Calculated properties

Task: estimate the a learned potential, quasi-harmonic to first order, on a structure that the potential relaxed and DFT didn't result for MgCu4Sn (F-43m).
Answer: thermal expansion coefficient along the c axis at 300 K from a machine-learned potential 17.2 ppm/°C

Q: What does HSE06+D3 give for ordered W0.25Mo0.75Se2 (P-6m2)?
A: The mean atomic volume is 18.9 Å³/atom.

Task: estimate the DFT-r2SCAN result for ReAlSi (I4mm).
Answer: formation energy per atom -0.51 eV atom⁻¹

Q: What does DFT-r2SCAN give for the (110) surface of Sr2TiTaO6 (Fm-3m)?
A: The surface energy σ is 1.48 J/m2.

Q: What does DFT-r2SCAN give for TaNiRuB2 (Imm2)?
A: The density ρ is 11.73 g cm⁻³, the E_compound − E_competing phases is 2 meV atom⁻¹, the E_coh is 6.82 eV atom⁻¹ and the DOS at the Fermi level is 0.33 per eV per atom.

Q: What does Meep, on r2SCAN give for Co3RuN4 (P-43m)?
A: The ER of the wire-grid polarizer (WGP) at 248 nm is 14.1 dB and the wire-grid polarizer transmittance at 248 nm is 38 %.

Task: estimate the DFT-r2SCAN result for Ti4CN3 (R-3m).
Answer: formation energy per atom -1.72 eV atom⁻¹

Task: estimate the DFT-r2SCAN result for the (10-10) surface of Os4AlSi3 (R3).
Answer: surface energy σ 2.67 J/m2

Q: What does DFT-r2SCAN give for MgRuAlB6 (Pbam)?
A: The formation energy per atom is -0.27 eV atom⁻¹.

Task: estimate the DFT-HSE06 result for Zn2In2RhVO9 (C2/m).
Answer: theoretical lowest direct bandgap 1.22 eV, density ρ 5.96 g cm⁻³ and E_compound − E_competing phases 101 meV atom⁻¹

Task: estimate the r2SCAN+rVV10 result for Ca2AlGeO6 (Fm-3m).
Answer: B_0 195 GPa

Task: estimate the DFT-HSE06 result for Ca2InGa2GeSi2O12F (P21/m).
Answer: theoretical E_gap 4.23 eV

Task: estimate the r2SCAN+rVV10 result for ordered Zr0.75Ti0.25O2 (P21).
Answer: formation energy per atom -3.66 eV atom⁻¹

Task: estimate the DFT-r2SCAN result for MgNb6O16 (P1) (temperature: 300).
Answer: κ_L,c(300 K) from DFT (r2SCAN) + phonon BTE 4.07 W/(m·K)

Task: estimate the DFT-r2SCAN result for the (100) surface of Pb2TiO4 (P42/mbc).
Answer: surface energy σ 0.40 J/m2

Task: estimate the DFT-r2SCAN result for the (100) surface of zircon-type ScPO4 (I41/amd).
Answer: surface energy σ 0.75 J/m2

Task: estimate the DFT-r2SCAN result for La3As2Se (Immm) (spin-orbit: if heavy).
Answer: ρ(300 K) for 8 nm × 8 nm wire (r2SCAN, SOC-corrected where applicable) 42.9 μΩ-cm

Q: What does DFT-r2SCAN give for Fe4Co8Ga3Si (R-3m)?
A: The net spin moment is 1.32 μB per atom.

Task: estimate the r2SCAN+U, Reuss's bound at 300 K result for MnTiO4 (Cmmm).
Answer: K_R (300 K, r2SCAN+U) 227.8 GPa

Task: estimate the DFT-r2SCAN result for K2LaC6S2 (P-3m1).
Answer: net spin moment 0.00 μB per atom

Q: What does DFT-r2SCAN give for the (101) surface of Cs6Ti2O7 (P21/c)?
A: The ionization energy is 3.16 eV.

Q: What does r2SCAN+rVV10 give for HfSnN2 (R-3m)?
A: The shear modulus is 78 GPa and the Young modulus is 202 GPa.

Q: What does DFT-r2SCAN give for BaCaMgTe3 (R3m)?
A: The B_0 is 32 GPa.

Q: What does Boltzmann equation in the hybrid HSE06, with K's mass set to 133 give for Cs3KHf2O6 (P21/m) (temperature: 300, mass of: K, mass: 133.0)?
A: The ⟨κ_l⟩ (300 K, BTE, HSE06, one element assigned a different mass) is 0.82 W/(m·K), the κ_L along the highest-κ_L direction with one element's mass modified (BTE, HSE06, 300 K) is 1.51 W/(m·K), the phonon thermal conductivity κ_ph in the lowest-κ direction at 300 K, from the Boltzmann equation with the HSE06 hybrid functional and a modified mass for one element is 0.42 W/(m·K), the HSE06 BTE anisotropy factor of κ_lat (max/min over directions) at T = 300 K with the mass of one atomic species changed is 3.60, the average κ_L without isotope scattering at 300 K (HSE06 BTE, one element's mass modified) is 0.82 W/(m·K) and the mean relative phonon linewidth at 300 K (BTE, HSE06, one element's mass changed) is 7.20 %.

Q: What does DFT-r2SCAN give for Nb4RuGe3 (I4/mcm)?
A: The mean atomic volume is 16.1 Å³/atom.

Q: What does r2SCAN+rVV10 give for B1 NaH?
A: The net spin moment is 0.00 μB per atom.

Q: What does DFT-r2SCAN give for SrMg3Ga2 (P6/mmm)?
A: The ω_p,mid/ω_p,max (principal values) is 0.85, the solar absorptance of a flat surface is 29 %, the light transmittance τ_v of a layer of thickness 10 nm under daylight illumination is 29 %, the localized surface plasmon resonance quality factor −ε_1/ε_2 at 350 nm is 0.96, the optical reflectivity at a wavelength of 350 nm is 64 % and the polarization-dependent reflectance difference (350 nm) is 5 points.

Task: estimate the r2SCAN+U result for Na6SrCaFe4(PO4)6 (R-3).
Answer: frequency of the lowest-lying optical mode 51 cm⁻¹

Task: estimate the anisotropic Eliashberg theory in r2SCAN result for ScTc2 (I4/mmm).
Answer: Tc within anisotropic Migdal-Eliashberg theory at the r2SCAN level 0.0 K
Measurements on ScTc2 (P63/mmc) find a superconducting temperature of 10.9 K.

Q: What does DFT-r2SCAN give for SrMn2GaAs3 (R3m)?
A: The B_0 is 53 GPa.

Q: What does r2SCAN+U give for La3TaV2O9 (P21/c)?
A: The theoretical lowest direct bandgap is 1.45 eV and the theoretical E_g^SOC is 1.42 eV.

Q: What does r2SCAN+rVV10 give for Ba3ZrS5 (P4/mmm) (remark: without LO-TO splitting)?
A: The highest phonon wavenumber at q = 0 (without LO–TO splitting) is 404 cm⁻¹.